Within DFT (r2SCAN), W$_{2}$CSi (space group Imm2) is found to have a volume of 12.8 Å³/atom.
Within DFT (PBEsol), bismuth antimonate (BiSbO$_{4}$) (space group Cmc2$_{1}$) is found to have a volume of 13.3 Å³/atom. Experiment gives BiSbO4 (C2/c) a volume of 12.86 Å³/atom (293 K, diffraction).
Within BEEF-vdW, SrPbSO$_{6}$ (space group P312) is found to have a volume of 14.1 Å³/atom.
NiPtAg$_{2}$O$_{4}$ (nickel platinum silver oxide) (space group P2/m) was studied in PET-OMat-S (machine-learned potential), where its volume equals 13.4 Å³/atom.